DFT results

LiFeAl4O8 in No. 216
functional: r²SCAN+U
maximum on-site magnetic moment: 3.88 μ_B
net magnetization: 0.00 T
lowest energy among non-FM spin configurations, referenced to FM: -19 meV per magnetic atom

FeO(OH) in R3m
functional: r²SCAN+rVV10
maximum on-site magnetic moment: 3.83 μ_B
net magnetization: 0.00 T
lowest energy among non-FM spin configurations, referenced to FM: -86 meV per magnetic atom
observed: FeO(OH) (α (goethite), Pnma): ordered moment 4 μB (for Fe); FeO(OH) (goethite, Pnma): saturation magnetisation 0.0025 T (weak moment from uncompensated spins at vacancies)

MnCo3 in No. 63
functional: r2SCAN meta-GGA
maximum on-site magnetic moment: 3.37 μ_B
net magnetization: 2.30 T
absolute DOS spin polarization at E_F: 52 %
lowest energy among non-FM spin configurations, referenced to FM: 166 meV per magnetic atom
observed: Co0.75Mn0.25 (alloy, Fm-3m): ordered moment 0.6 μB (for Co, average moment), saturation moment per atom 0.5 μB (magnetisation)

CsZnPbSb in No. 139
functional: r²SCAN+rVV10
maximum on-site magnetic moment: 0.15 μ_B
net magnetization: 0.00 T
absolute DOS spin polarization at E_F: 0.00 %
lowest energy among non-FM spin configurations, referenced to FM: -17.9 meV per magnetic atom

ThPaSbTe in No. 129
functional: r2SCAN meta-GGA
maximum on-site magnetic moment: 1.43 μ_B
net magnetization: 0.00 T
absolute DOS spin polarization at E_F: 0.00 %
lowest energy among non-FM spin configurations, referenced to FM: -15 meV per magnetic atom

Tm3S2 in No. 166
functional: r2SCAN meta-GGA
remark: 4f moments left out
maximum on-site magnetic moment: 0.12 μ_B
net magnetization: 0.08 T
absolute DOS spin polarization at E_F: 39 %
lowest energy among non-FM spin configurations, referenced to FM: 9 meV per magnetic atom

Fe3Pt in Fm-3m
functional: r2SCAN meta-GGA
maximum on-site magnetic moment: 3.15 μ_B
net magnetization: 2.11 T
absolute DOS spin polarization at E_F: 53 %
lowest energy among non-FM spin configurations, referenced to FM: 191 meV per magnetic atom
observed: Fe3Pt (Cu3Au type, Pm-3m): ordered moment 2.7 μB (for Fe, 4.2 K, atomically ordered), saturation moment per atom 2.24 μB (0 K, ordered state)

Li2NiGeO4 in No. 91
functional: r2SCAN meta-GGA
maximum on-site magnetic moment: 1.62 μ_B
net magnetization: 0.00 T
lowest energy among non-FM spin configurations, referenced to FM: -4 meV per magnetic atom

CrN in P63/mmc
functional: r2SCAN meta-GGA
maximum on-site magnetic moment: 2.19 μ_B
net magnetization: 0.00 T
lowest energy among non-FM spin configurations, referenced to FM: -422 meV per magnetic atom
observed: CrN (phase not stated): ordered moment 2.4 μB (for Cr, 77 K)

GaCrF6 in No. 149
functional: r²SCAN+U
remark: the magnetic order is undecided
maximum on-site magnetic moment: 2.42 μ_B
net magnetization: 0.40 T
lowest energy among non-FM spin configurations, referenced to FM: 0.1 meV per magnetic atom

FeTiO3 in No. 9
functional: r²SCAN+U
maximum on-site magnetic moment: 3.40 μ_B
net magnetization: 0.00 T
lowest energy among non-FM spin configurations, referenced to FM: -23 meV per magnetic atom
observed: FeTiO3 (ilmenite, R-3): ordered moment 4 μB (for Fe)

V3Ni2SiO in No. 227
functional: r2SCAN meta-GGA
maximum on-site magnetic moment: 1.00 μ_B
net magnetization: 0.00 T
absolute DOS spin polarization at E_F: 0.00 %
lowest energy among non-FM spin configurations, referenced to FM: -55 meV per magnetic atom

Mg13Ni10O24 in No. 2
functional: r²SCAN+U
remark: the magnetic order is undecided
maximum on-site magnetic moment: 1.68 μ_B
net magnetization: 0.27 T
lowest energy among non-FM spin configurations, referenced to FM: -52 meV per magnetic atom

alpha-VIr in No. 65
functional: r2SCAN meta-GGA
remark: the magnetic order is undecided
maximum on-site magnetic moment: 0.28 μ_B
net magnetization: 0.00 T
absolute DOS spin polarization at E_F: 0.00 %
lowest energy among non-FM spin configurations, referenced to FM: -1 meV per magnetic atom

YMgGe in P-62m
functional: r2SCAN meta-GGA
maximum on-site magnetic moment: 0.28 μ_B
net magnetization: 0.16 T
absolute DOS spin polarization at E_F: 13 %
lowest energy among non-FM spin configurations, referenced to FM: 39 meV per magnetic atom

MoO(OH) in No. 31
functional: r²SCAN+U
maximum on-site magnetic moment: 1.74 μ_B
net magnetization: 0.00 T
lowest energy among non-FM spin configurations, referenced to FM: -37 meV per magnetic atom

Ni2HfTe2 in No. 62
functional: r2SCAN meta-GGA
remark: the magnetic order is undecided
maximum on-site magnetic moment: 0.20 μ_B
net magnetization: 0.00 T
absolute DOS spin polarization at E_F: 0.00 %
lowest energy among non-FM spin configurations, referenced to FM: -3 meV per magnetic atom

CuMg5O6 in No. 5
functional: r²SCAN+U
maximum on-site magnetic moment: 0.66 μ_B
net magnetization: 0.00 T
lowest energy among non-FM spin configurations, referenced to FM: -23 meV per magnetic atom

FeIr7 in Fm-3m
functional: r2SCAN meta-GGA
maximum on-site magnetic moment: 3.40 μ_B
net magnetization: 0.00 T
absolute DOS spin polarization at E_F: 0.00 %
lowest energy among non-FM spin configurations, referenced to FM: -101 meV per magnetic atom

NaMoO3 in No. 2
functional: r2SCAN meta-GGA
remark: the magnetic order is undecided
maximum on-site magnetic moment: 0.48 μ_B
net magnetization: 0.18 T
lowest energy among non-FM spin configurations, referenced to FM: 1 meV per magnetic atom

DyFeB4 in No. 55
functional: r2SCAN meta-GGA
remark: 4f moments left out; the magnetic order is undecided
maximum on-site magnetic moment: 1.59 μ_B
net magnetization: 0.00 T
absolute DOS spin polarization at E_F: 0.00 %
lowest energy among non-FM spin configurations, referenced to FM: 0.0 meV per magnetic atom

CoSc2Ta3O6F12 in P-3
functional: r²SCAN+rVV10
remark: the magnetic order is undecided
maximum on-site magnetic moment: 3.15 μ_B
net magnetization: 0.14 T

MnNi6Cu in No. 225
functional: r2SCAN meta-GGA
maximum on-site magnetic moment: 3.49 μ_B
net magnetization: 0.96 T
absolute DOS spin polarization at E_F: 65 %
lowest energy among non-FM spin configurations, referenced to FM: 17 meV per magnetic atom

Mn2Fe2Al2Si5 in No. 116
functional: r2SCAN meta-GGA
maximum on-site magnetic moment: 0.96 μ_B
net magnetization: 0.00 T

ZnCo3S4 in No. 121
functional: r2SCAN meta-GGA
maximum on-site magnetic moment: 2.24 μ_B
net magnetization: 0.00 T
lowest energy among non-FM spin configurations, referenced to FM: -161 meV per magnetic atom

Cu3Be2B6O14 in No. 215
functional: r²SCAN+U
remark: the magnetic order is undecided
maximum on-site magnetic moment: 0.68 μ_B
net magnetization: 0.00 T
lowest energy among non-FM spin configurations, referenced to FM: 0.0 meV per magnetic atom

Ba2YCu in No. 63
functional: r2SCAN meta-GGA
maximum on-site magnetic moment: 0.07 μ_B
net magnetization: 0.00 T
absolute DOS spin polarization at E_F: 0.00 %
lowest energy among non-FM spin configurations, referenced to FM: -36 meV per magnetic atom

PbRu2O6 in P-31m
functional: r2SCAN meta-GGA
maximum on-site magnetic moment: 1.34 μ_B
net magnetization: 0.00 T
lowest energy among non-FM spin configurations, referenced to FM: -219 meV per magnetic atom

Cu3Ta2O8 in No. 2
functional: r²SCAN+U
maximum on-site magnetic moment: 0.72 μ_B
net magnetization: 0.00 T
lowest energy among non-FM spin configurations, referenced to FM: -6 meV per magnetic atom

Zr3V2Sn3 in P63/mcm
functional: r2SCAN meta-GGA
maximum on-site magnetic moment: 1.95 μ_B
net magnetization: 0.00 T
absolute DOS spin polarization at E_F: 0.00 %
lowest energy among non-FM spin configurations, referenced to FM: -249 meV per magnetic atom

Y5Ru2O12 in No. 12
functional: r2SCAN meta-GGA
maximum on-site magnetic moment: 1.34 μ_B
net magnetization: 0.00 T
lowest energy among non-FM spin configurations, referenced to FM: -12 meV per magnetic atom

Gd2Ge2O7 in No. 227
functional: r2SCAN meta-GGA
maximum on-site magnetic moment: 6.80 μ_B
net magnetization: 0.00 T
lowest energy among non-FM spin configurations, referenced to FM: -4 meV per magnetic atom